Simulation summary

B3 S10 Tl3 (space group P-1) by DD-r2SCANH with spin-orbit coupling => DD-r²SCANH direct–fundamental gap difference E_g,dir − E_g 0.08 eV
Eu1 Mg2 (space group P6/mmm) by PBE => volume 29 Å³/atom [measured: Eu1 Mg2 (P63/mmc): volume = 30.59 Å³/atom (diffraction)]
Br3 H1 I2 W2 (space group Cm) by r2SCAN+U+rVV10 => ΔE_f -0.3 eV per atom
Cr1 O6 Sr2 W1 (space group P21/c) by r2SCAN+U => volume 12 Å³/atom
Ag1 Al3 Te5 (space group Cc), spin-restricted by r²SCAN => volume 32 Å³/atom
cesium octafluororhenate(VII) (CsReF8) (space group P422) by PBE => computed direct gap E_g^dir 1.85 eV
La1 Li1 O7 Ta2 (space group I-4m2) by HSE06 => ΔE_f -3.0 eV per atom
CsTiO2 (space group Fd-3m) by r²SCAN => D_calc 4.26 g cm⁻³, E_compound − E_competing phases 188 meV/atom, cohesive energy (E_coh) 5.24 eV per atom, Fermi-level density of states 0.41 per eV per atom
Ga2 Ir2 Sr1 (space group I4/mmm) by r²SCAN => G 40 GPa, modulus of elasticity 107 GPa
Fe5 Se6 (space group C222) by r²SCAN => net magnetization 0.4 μB/atom
N2 O7 S5 (space group P1), spin-restricted by r2SCAN+D4 => ΔE_f -0.6 eV per atom
Cl14 Pd5 (space group C2/m) by r²SCAN => volume 24 Å³/atom
BaPbAu2Se4 (space group I222) by r2SCAN+rVV10 => D_calc 7.49 g cm⁻³, E_compound − E_competing phases 104 meV/atom, cohesive energy (E_coh) 3.68 eV per atom
Co2 O7 Si2 (space group P-31m) by r²SCAN => ΔE_f -2.2 eV per atom
As3 Cu1 Ti5 (space group P63/mcm) by PBE => ΔE_f -0.8 eV per atom
Sb5 Zr4 (space group P63/mcm) by r2SCAN+rVV10 => D_calc 7.78 g cm⁻³, cohesive energy (E_coh) 4.80 eV per atom, Fermi-level density of states 0.618 per eV per atom